## Cd<sub>2</sub>SSe (P3m1, #156), +1% (0001) biaxial strain
PBEsol results
average volume per atom: 26.8 A^3/atom

## tantalum niobium carbide (TaNbC<sub>2</sub>) (P-6, #174)
PBEsol results
average volume per atom: 11.9 A^3/atom

## gallium telluride (GaTe), two-dimensional crystal
optB88-vdW results
directional harmonic mean hole mass ⟨1/m<sub>h</sub>*⟩⁻¹: 1.729 mₑ

## wurtzite GaAs (P63mc)
PBE results
directional harmonic mean hole mass ⟨1/m<sub>h</sub>*⟩⁻¹: 0.085 mₑ
measured: GaAs (F-43m): hole mass 0.5 m_e (averaged)

## LuZrTaV intermetallic (Pmm2, #25)
PBEsol results
N(E) within ~0.2 eV of E<sub>F</sub>: 1.020 states/eV per atom
mean carrier speed at the Fermi energy: 3.148 10⁵ m/s

## titanium vanadium oxide (Ti<sub>3</sub>VO<sub>8</sub>) (Immm, #71), +1% uniaxial deformation along [010], cell otherwise fixed
PBE results
total magnetic moment per atom: 0.08 μ_B/atom

## zirconium titanium nitride (ZrTiN<sub>2</sub>) (R-3m, #166)
SevenNet-0 (machine-learned potential) results
average volume per atom: 11.0 A^3/atom

## WMoTe4 (P-6m2), -0.8% uniaxial strain along [1-100]
PBE0@PBE results
calculated minimum direct band gap: 2.039 eV

## Hg4TeSe3 (P-43m), +3% biaxial strain in the (001) plane
PBEsol results
crystallographic density D<sub>x</sub>: 7.875 g cm⁻³
average nearest-neighbor distance ⟨d<sub>NN</sub>⟩: 2.702 Å
shortest Se–X distance (X in the first shell): 2.687 Å
longest Se–X distance (X = first-shell neighbor): 2.693 Å
strain perpendicular to the (001) plane: -4.570 %

## hafnium tin selenide (HfSnSe<sub>4</sub>) (P-4m2, #115), at 0.5 GPa
PBEsol results
average volume per atom: 24.1 A^3/atom

## copper chromium oxide (CuCrO<sub>2</sub>) (C2/m, #12)
PBEsol results
largest on-site spin moment: 2.262 μ_B
measured: CuCrO2 (R-3m): ordered moment 2.8 μB (for Cr, give or take 0.2, the largest moment of an elliptical helix, at 5 K, by neutron diffraction, on a single crystal)

## tantalum niobium vanadium nitride (TaNbVN<sub>3</sub>) (P3m1, #156), +2% [1-100] uniaxial strain
PET-OMAD-S (machine-learned potential) results
elastic strain energy: 6.013 meV/atom
applied uniaxial stress (σ > 0 for tension): 9.504 GPa

## LiIrIn2 (Fm-3m)
vdW-DF-cx results
calculated bandgap energy: 0.00 eV

## MgZn3Se4 (Cm)
PBEsol results
average volume per atom: 23.3 A^3/atom

## lithium oxide (Li<sub>2</sub>O) (Fm-3m, #225), ε<sub>biax</sub> = +3.6% in the (110) plane, all other strains zero
HSE06+D3(BJ) results
remark: doubtful: it includes the strain energy of another functional's geometry
elastic strain energy: 36.20 meV/atom

## strontium silicide (Sr<sub>5</sub>Si<sub>3</sub>) (I4/mcm, #140), +1.5% (001) biaxial strain
PET-OMat-S (machine-learned potential) results
elastic strain energy: 2.414 meV/atom
average in-plane normal stress (+ tensile, − compressive): 0.846 GPa